Simulation summary

Task: estimate the DFT-PBE result for AlBNP in P3m1 (under biaxial strain of -3% in the (0001) plane, other dimensions fixed) (remark: without LO-TO splitting).
Answer: highest Γ-point phonon frequency 871 cm⁻¹

Task: estimate the WC result for ZnCdO2 in P-4m2 (remark: without LO-TO splitting).
Answer: highest Γ-point phonon frequency 510 cm⁻¹

Measurements on unstrained TiZrO4 (zirconium titanate, Zr/Ti disordered, Pbcn) find a highest zone-centre phonon of 790 cm⁻¹ (powder, Raman spectroscopy).
Task: estimate the DFT-PBEsol result for TiZrO4 in Pmma (under biaxial strain of -4.5% in the (001) plane, other dimensions fixed) (remark: without LO-TO splitting).
Answer: highest Γ-point phonon frequency 818 cm⁻¹

Q: What does DFT-PBEsol give for Cd3Mg2S4Te in I-4m2 (remark: without LO-TO splitting)?
A: The highest Γ-point phonon frequency is 356 cm⁻¹.

Q: What does PET-OMAD-S (machine-learned potential) give for NbBiLi2O6 in R-3 (remark: without LO-TO splitting)?
A: The highest Γ-point phonon frequency is 752 cm⁻¹.

Task: estimate the MACE-MPA-0 (machine-learned potential) result for ZnCd2Te3 in Imm2 (ε = +1.5% along [001], all other strain components zero) (remark: without LO-TO splitting).
Answer: highest Γ-point phonon frequency 154 cm⁻¹

Task: estimate the PET-OMAD-S (machine-learned potential) result for HgCdTe2 in P3m1 (remark: without LO-TO splitting).
Answer: highest Γ-point phonon frequency 143 cm⁻¹

Q: What does DFT (LDA) give for ZrTe2 in P-3m1 (remark: without LO-TO splitting)?
A: The highest Γ-point phonon frequency is 223 cm⁻¹.

In experiments on InS (Pnnm), the highest zone-centre phonon is 317.6 cm⁻¹ (single crystal, 300 K, Raman scattering).
Task: estimate the SevenNet-0+D3(BJ) (machine-learned potential) result for InS in C2/m (remark: without LO-TO splitting).
Answer: highest Γ-point phonon frequency 287 cm⁻¹

Q: What does DFT-r2SCAN give for AgNa3O in Pm-3m (-2.4% biaxial strain parallel to (001)) (remark: doubtful: the result may have an error that comes from the set-up or the analysis; without LO-TO splitting)?
A: The highest Γ-point phonon frequency is 438 cm⁻¹.

Task: estimate the DFT-PBEsol result for In2PAs in P3m1 (+2% biaxial strain parallel to (0001)) (remark: doubtful: differences from other cells or methods may come from unequal k-meshes, smearings or other settings; without LO-TO splitting).
Answer: highest Γ-point phonon frequency 314 cm⁻¹

Q: What does PBE+D3(BJ) give for GeSSe in P3m1 (keeping the SnSSe lattice) (remark: without LO-TO splitting)?
A: The highest Γ-point phonon frequency is 305 cm⁻¹.

Q: What does DFT (LDA) give for CuKH3 in Pm-3m (keeping the KCrH3 lattice) (remark: without LO-TO splitting)?
A: The highest Γ-point phonon frequency is 937 cm⁻¹.

Q: What does AM05 give for tetrataenite (NiFe) (under biaxial strain of +2% in the (001) plane, other dimensions fixed) (remark: without LO-TO splitting)?
A: The highest Γ-point phonon frequency is 289 cm⁻¹.

Task: estimate the SevenNet-l3i5 (machine-learned potential) result for Nb2CN in Pmm2 (+2% biaxial strain in the (100) plane) (remark: without LO-TO splitting).
Answer: highest Γ-point phonon frequency 573 cm⁻¹

Q: What does SevenNet-l3i5 (machine-learned potential) give for Al2LuLaO6 in P21/c (remark: without LO-TO splitting)?
A: The highest Γ-point phonon frequency is 819 cm⁻¹.

Q: What does MACE-MPA-0 (machine-learned potential) give for Ni6CoPd in P4/mmm (remark: without LO-TO splitting)?
A: The highest Γ-point phonon frequency is 255 cm⁻¹.

Task: estimate the PET-OMat-S (machine-learned potential) result for NiCo5Fe4 in P4/mmm (remark: without LO-TO splitting).
Answer: highest Γ-point phonon frequency 280 cm⁻¹

Q: What does MACE-MPA-0 (machine-learned potential) give for MoPbBa2O6 in P4/mmm (remark: without LO-TO splitting)?
A: The highest Γ-point phonon frequency is 552 cm⁻¹.

Task: estimate the PET-MAD-S 1.6 (machine-learned potential) result for AlGa2PSb2 in P3m1 (remark: without LO-TO splitting).
Answer: highest Γ-point phonon frequency 349 cm⁻¹

Q: What does MACE-MPA-0 (machine-learned potential) give for RuCaO2S in P4/mmm (remark: without LO-TO splitting)?
A: The highest Γ-point phonon frequency is 634 cm⁻¹.

Task: estimate the Stillinger-Weber (force field) result for Zn3CdSeTe3 in P3m1 (at a pressure of 3 GPa) (remark: without LO-TO splitting).
Answer: highest Γ-point phonon frequency 314 cm⁻¹

Experimentally, unstrained WSe2 (P63/mmc) has a highest zone-centre phonon of 310 cm⁻¹ (resonant Raman scattering).
Q: What does rev-vdW-DF2 give for 2H-WSe2 (-0.75% biaxial strain parallel to (0001)) (remark: without LO-TO splitting)?
A: The highest Γ-point phonon frequency is 302 cm⁻¹.

Task: estimate the DFT-PBE result for CuCdO2 in P4/mmm (remark: without LO-TO splitting).
Answer: highest Γ-point phonon frequency 570 cm⁻¹

Q: What does PBEsol+D3(BJ) give for GaInCdS4 in P222 (remark: without LO-TO splitting)?
A: The highest Γ-point phonon frequency is 343 cm⁻¹.

Q: What does MACE-MPA-0 (machine-learned potential) give for TlLuSSe in R3m (remark: without LO-TO splitting)?
A: The highest Γ-point phonon frequency is 220 cm⁻¹.

Q: What does MACE-MPA-0 (machine-learned potential) give for ZnMg3Se4 in C2/m (remark: without LO-TO splitting)?
A: The highest Γ-point phonon frequency is 283 cm⁻¹.

In experiments on unstrained CdTe (F-43m), the highest zone-centre phonon is 141 cm⁻¹ (Raman scattering).
Q: What does Stillinger-Weber (force field) give for cubic CdTe (+4.5% shear, axes [110] and [001]) (remark: without LO-TO splitting)?
A: The highest Γ-point phonon frequency is 170 cm⁻¹.

Task: estimate the PET-MAD-S 1.6 (machine-learned potential) result for Ga2In2P3Sb in Pm (remark: without LO-TO splitting).
Answer: highest Γ-point phonon frequency 336 cm⁻¹

Experimentally, unstrained BaS (Fm-3m) has a highest zone-centre phonon of 150 cm⁻¹ (infrared reflection TO mode).
Q: What does DFT-PBE give for rock-salt BaS in Fm-3m (+2% uniaxial strain along [001]) (remark: without LO-TO splitting)?
A: The highest Γ-point phonon frequency is 143 cm⁻¹.

Measurements on BaF2 (Fm-3m) find a highest zone-centre phonon of 240.9 cm⁻¹ (fluorite, single crystal, 300 K, Raman spectroscopy).
Task: estimate the r2SCAN+D3(BJ) result for cubic BaF2 in Fm-3m (remark: doubtful; without LO-TO splitting).
Answer: highest Γ-point phonon frequency 250 cm⁻¹

Task: estimate the PET-OMAD-S (machine-learned potential) result for PbSnLi2I6 in P4/m (remark: without LO-TO splitting).
Answer: highest Γ-point phonon frequency 113 cm⁻¹